{"formula": "barium gallium selenide BaGa2Se4", "sg": "Cccm", "xc": "r2SCAN", "Debye temperature from elastic constants [K]": 200.0}
{"formula": "copper indium titanium selenide Cu3InTiSe4", "sg": "P-43m", "xc": "HSE06", "volume per atom [Å³ per atom]": 25}
{"formula": "nickel copper tin antimonide Ni8CuSn2Sb", "sg": "Cm", "case": "neutral missing Cu atom (VCu), vs. pure elements, 48 atoms/cell", "xc": "r2SCAN", "E_form [eV]": 0.3}
{"formula": "Hf2 Se7 Te1 Ti2", "case": "neutral missing Ti atom (VTi) (next to 5 Se and 1 Te) in a sheet, 36 atoms per supercell", "xc": "r2SCAN+SOC", "D(E) averaged from about 0.4 eV below to about 0.4 eV above EF [states/eV per atom]": 0.124}
{"formula": "intermetallic Ti5Ga2Sn", "sg": "Fmmm", "xc": "r2SCAN", "a [angstrom]": 9.710, "cell parameter along the b axis [angstrom]": 9.741, "lattice parameter c [angstrom]": 11.62}
{"formula": "CaY8", "sg": "I4/mmm", "case": "(110) surface, 22.6 Å film", "xc": "PBEsol", "specific surface energy [J/m²]": 1.1}
{"formula": "indium gallium aluminum arsenide InGa3Al2As6", "sg": "C2", "case": "(100) face, d_slab = 6.1 Å", "xc": "HISS+SOC", "ionization potential (IP) [eV]": 5.8}
{"formula": "strontium lanthanum ruthenium germanide SrLaRu2Ge2", "sg": "P4mm", "case": "Hf atom occupying a La lattice site (HfLa), 1 out of 4", "xc": "BEEF-vdW", "D(E) averaged from about 0.4 eV below to about 0.4 eV above EF [states/eV per atom]": 0.674}
{"formula": "Al2 S1 Se2", "sg": "Imm2", "case": "neutral S self-interstitial (S_i), vs. pure elements, 45 atoms/cell", "xc": "r2SCAN", "E_form [eV]": 1.0}
{"formula": "1T-VSe2", "sg": "P-3m1", "case": "Al substituting for V, 1 in 9", "xc": "HSE06+D3(BJ)", "remark": "doubtful: it includes the strain energy of another functional's geometry", "substitution energy [eV]": 0.6}
{"formula": "magnesium orthovanadate", "sg": "R-3m", "xc": "PBEsol", "volume per atom [Å³ per atom]": 11}
{"formula": "A15 Mo3Si", "sg": "Pm-3n", "xc": "rVV10", "D(E) averaged from about 0.4 eV below to about 0.4 eV above EF [states/eV per atom]": 0.495}
{"formula": "barium iridium boride BaIr2B2", "sg": "I4/mmm", "case": "(101) face, d_slab = 7.4 Å", "xc": "HSE06", "D(E) averaged from about 0.2 eV below to about 0.2 eV above EF [states/eV per atom]": 0.246}
{"formula": "calcium copper antimonide CaCu6Sb4", "sg": "P3", "case": "neutral missing Cu atom (VCu) (7-fold site), vs. pure elements, 33 atoms/cell", "xc": "HSE06", "remark": "doubtful: it includes the strain energy of another functional's geometry", "E_form [eV]": 0.0}
{"formula": "hafnium zirconium tantalum sulfide Hf2Zr2TaS10", "sg": "P-3m1", "case": "neutral missing Zr atom (VZr), 45 atoms per supercell", "xc": "HSE06+D3(BJ)", "D(E) averaged from about 0.4 eV below to about 0.4 eV above EF [states/eV per atom]": 0.297}
{"formula": "intermetallic Au5Al", "sg": "P-62m", "case": "(10-10) face, d_slab = 12.9 Å", "xc": "MACE-MPA-0 (machine-learned potential)", "specific surface energy [J/m²]": 0.8}
{"formula": "magnesium zinc sulfide MgZnS2", "sg": "P-4m2", "case": "Br atom occupying a S lattice site (BrS), 1-in-16 doping, with +1.5% equibiaxial strain parallel to (001)", "xc": "PBEsol", "substitution energy [eV]": 1.7}
{"formula": "Ti3Al", "sg": "P63/mmc", "case": "Ag substituting for Al, 1 in 6", "xc": "WC", "remark": "doubtful: it includes the strain energy of another functional's geometry", "substitution energy [eV]": 1.5}
{"formula": "Mo3 S4 Se4 Sn1", "sg": "P3m1", "case": "As atom occupying a S lattice site (AsS) (site 2 of 4), 1 out of 12", "xc": "r2SCAN+rVV10", "D(E) averaged from about 0.4 eV below to about 0.4 eV above EF [states/eV per atom]": 0.197}
{"formula": "P1 Te1 Y2", "sg": "R-3m", "xc": "HSE06", "elastic constant C33 [GPa]": 127.4, "elastic constant C44 [GPa]": 62.62, "Voigt-Reuss-Hill Poisson ratio ν_VRH": 0.232}
{"formula": "Al3 As1 P2", "sg": "Cc", "xc": "PBEsol", "remark": "doubtful", "electron band mass [m0]": 0.31}
{"formula": "molybdenum digermanide", "sg": "P6222", "xc": "r2SCAN", "volume per atom [Å³ per atom]": 15, "measured": "MoGe2 (Pnma): volume 15.65 Å³/atom (diffraction)"}
{"formula": "molybdenum germanide Mo5Ge3", "sg": "C2/c", "xc": "optB88-vdW", "D(E) averaged from about 0.4 eV below to about 0.4 eV above EF [states/eV per atom]": 0.692}
{"formula": "Cd1 S5 Se1 Zn5", "sg": "Cm", "xc": "HSE06", "calculated largest eigenvalue gap in the neighborhood of the Fermi level [eV]": 2.527, "calculated highest occupied to lowest unoccupied eigenvalue gap [eV]": 2.527}
{"formula": "scandium indium aluminum carbide Sc2InAlC", "sg": "P4/mmm", "xc": "PBEsol", "elastic constant C33 [GPa]": 202.1, "elastic constant C44 [GPa]": 98.69, "Voigt-Reuss-Hill Poisson ratio ν_VRH": 0.195}
{"formula": "hafnium niobium titanium carbide Hf3Nb3TiC7", "sg": "Cm", "case": "neutral Nb-on-Hf antisite (NbHf) (site 3 of 3), 42 atoms per supercell", "xc": "r2SCAN+SOC", "D(E) averaged from about 0.4 eV below to about 0.4 eV above EF [states/eV per atom]": 0.256}
{"formula": "C2 O1 Zr3", "sg": "C2/m", "case": "F atom occupying an O lattice site (FO), 1 out of 6", "xc": "HSE06", "substitution energy [eV]": 1.3}
{"formula": "intermetallic Yb2Pd3Ir", "sg": "R-3m", "xc": "SevenNet-l3i5 (machine-learned potential)", "volume per atom [Å³ per atom]": 18}
{"formula": "intermetallic MgIrCoAl", "sg": "F-43m", "case": "Zn atom occupying a Co lattice site (ZnCo), 1 out of 8", "xc": "HSE06", "D(E) averaged from about 0.4 eV below to about 0.4 eV above EF [states/eV per atom]": 0.335, "degree of spin polarisation around EF [%]": -9.84, "net spin magnetisation per cell [μB]": 8.91, "largest atomic spin magnetic moment [μB]": 1.740}
{"formula": "CoCu", "sg": "R-3m", "case": "(10-11) surface, 6.4 Å film", "xc": "EAM (force field)", "specific surface energy [J/m²]": 1.9}
{"formula": "As4 Cd1 O14 Zn3", "sg": "P1", "xc": "PBEsol", "remark": "doubtful: the cell and its end members may not have kept one structure", "mixing energy relative to Zn2As2O7 and Cd2As2O7 in the P-1 structure [meV/atom]": 3.327}
{"formula": "intermetallic Ti4Co3", "sg": "P63/m", "case": "(0001) face, d_slab = 10.5 Å", "xc": "r2SCAN", "specific surface energy [J/m²]": 2.3}